compound & space group & method & atomic volume [Å^3/atom] & experiment \\
\hline
monoclinic AgBiO3 (silver bismuthate) & C2/m, No. 12 & r2SCAN+D4 & 15.1 & AgBiO3 (R-3): volume = 14.81 Å³/atom (diffraction) \\
trigonal Ca3STe2 & P-3m1, No. 164 & PBEsol & 28.0 & - \\